Calculated properties

At the DFT-HSE06 level, the (110) surface of NiPt3 [#47] (d_slab = 4.4 Å) shows an average DOS within approximately ±0.2 eV of the Fermi level of 0.540 states/eV per atom and a maximum local spin moment of 1.526 μ_B.

At the DFT-HSE06 level, GeHfNa2Se4 [#10] shows a theoretical largest energy gap near the Fermi level of 0.908 eV and a theoretical energy separation between the highest filled and lowest empty states of 0.908 eV.

According to AM05, Ru3Co3Ge2Si4 [Amm2] has an average DOS within approximately ±0.4 eV of the Fermi level of 0.596 states/eV per atom, a spin polarization around the Fermi energy of 0.30 % and a maximum local spin moment of 0.626 μ_B.

According to DFT-PBEsol, AgNbS3 [#63] has a ΔHf of -0.8 eV/atom.

At the BEEF-vdW level, the (110) surface of Ti3Mo2Pt [P4/mmm] (4.4 Å film) shows an average DOS within approximately ±0.2 eV of the Fermi level of 1.542 states/eV per atom.

According to TM, the (110) surface of CuHf4Zn [#123] (d_slab = 6.7 Å) has an average DOS within approximately ±0.2 eV of the Fermi level of 1.292 states/eV per atom.

According to DFT-r2SCAN, the (100) surface of ErGe2Mn2 [#139] (d_slab = 5.8 Å) (remark: doubtful: the cell isn't fully relaxed) has a surface energy σ of 1.3 J/m^2.

At the BEEF-vdW level, the P(S) defect (site 1 of 4) in Hf3S8Te2Zr2 [#164] (1 of 32 replaced) shows an energy of substitution of 1.7 eV.

At the PET-OMAD-S (machine-learned potential) level, P2Pd8Zn3 [#65] (remark: doubtful: it relaxed to a cell whose proportions differ from the given one's by over 8%) shows a bulk modulus B0 of 155 GPa.

At the PET-OMAD-S (machine-learned potential) level, the (10-10) surface of CaVGe3 [P63/mmc] (5.3 Å film) shows a surface energy σ of 0.9 J/m^2.

According to rev-vdW-DF2, the (100) surface of CrRu2 [Pnma] (10.3 Å film) (remark: doubtful: it includes the strain energy of another functional's geometry) has a surface energy σ of 3.3 J/m^2.

At the v2-sregTM level, the (110) surface of C2CrTa [#123] (d_slab = 10.8 Å) shows a net magnetization of 0.5 μ_B/atom.

At the DFT-r2SCAN level, a neutral Ni vacancy (next to 4 Co, 2 Fe, 4 Ni and 2 Pd) in FeCo2PdNi4 [P-4m2] (32-atom cell, from the pure elements) shows an E_form of 1.5 eV.

According to DFT-PBEsol, Ag2Cu3IrNi [#8] has a ΔHf of 0.2 eV/atom.

At the EV93 level, the (001) surface of N3WY [#63] (d_slab = 12.0 Å) shows a theoretical minimum direct band gap of 2.010 eV.

In the lab, MoO3 (Pnma) shows a band gap of 3.2 eV (orthorhombic alpha-MoO3). According to DFT-HSE06, α-MoO3 [Pnma] has a theoretical largest energy gap near the Fermi level of 3.290 eV and a theoretical energy separation between the highest filled and lowest empty states of 3.290 eV.

According to HSEsol, BaCaO2 [#62] has a theoretical minimum direct band gap of 4.185 eV.

According to DFT-r2SCAN, the neutral Vac(Pd) defect (site 3 of 5) in AuPd12Sn3 [#123] (supercell of 32 atoms) has an average DOS within approximately ±0.4 eV of the Fermi level of 0.639 states/eV per atom.

According to SevenNet-0 (machine-learned potential), the (010) surface of As6LaY5 [#12] (d_slab = 12.3 Å) has a surface energy σ of 1.2 J/m^2.

At the DFT-PBEsol level, the (110) surface of CoCuPt2 [#123] (d_slab = 3.8 Å) shows a work function of 5.4 eV.

At the DFT-HSE06 level, a (001) film of CrAl12 (about 8 Å thick, with Si for the outermost Al) shows a theoretical energy gap of 0.0 eV.

According to DFT-PBEsol, the (11-20) surface of AsHgP [#160] (d_slab = 5.2 Å) has an average nearest-neighbor distance of 2.571 angstrom, a separation of the film's two opposite outermost atomic planes of 3.154 angstrom and a shortest interatomic distance of 2.228 angstrom.

At the DFT-r2SCAN level, Ta2Rh [I4/mcm] shows a volume of 17 Å3/atom.

At the r2SCAN+D3(BJ) level, Hf3PtSe8 [#164] shows a length of lattice vector a of 3.737 angstrom and a cell parameter along the c axis of 24.11 angstrom.

According to DFT-r2SCAN, C8Si5W3 [#6] has a length of lattice vector a of 5.614 angstrom, a b-axis lattice constant of 3.080 angstrom and a cell parameter along the c axis of 10.52 angstrom.

At the DFT-r2SCAN level, the (100) surface of Al5Mn2V [#139] (d_slab = 7.6 Å) (remark: doubtful) shows an average DOS within approximately ±0.2 eV of the Fermi level of 0.441 states/eV per atom, a spin polarization around the Fermi energy of -18.87 % and a maximum local spin moment of 3.462 μ_B.

At the DFT-PBEsol level, the Cs(Ba) defect in Ba2O6RuTi [#65] (1 of 6 replaced) (remark: doubtful: it relaxed to a cell whose proportions differ from the given one's by over 8%) shows an energy of substitution of 4.2 eV.

According to DFT-r2SCAN, the P(N) defect in FeNTi3 [#63] (1 of 6 replaced) has a length of lattice vector a of 3.051 angstrom, a b-axis lattice constant of 10.37 angstrom, a cell parameter along the c axis of 8.221 angstrom, a mean distance between the dopant and its 6 nearest neighbours of 2.320 angstrom and a ΔV_atom/V_atom of 3.740 %.

At the HSE06+D3 level, GaAlSeS [P-3m1] (remark: doubtful: the cells may differ in a second way, such as a distortion that only some of them made, so their differences needn't come from the stated change) shows a theoretical minimum direct band gap of 2.835 eV.

At the EAM (force field) level, AgAu [#187] shows a volume of 17 Å3/atom.

According to DFT-r2SCAN, the (100) surface of B3Hf2 [#63] (d_slab = 5.2 Å) has an average DOS within approximately ±0.2 eV of the Fermi level of 0.515 states/eV per atom.

At the DFT-PBEsol level, Fe2Ge2Y [#139] shows a volume of 15 Å3/atom.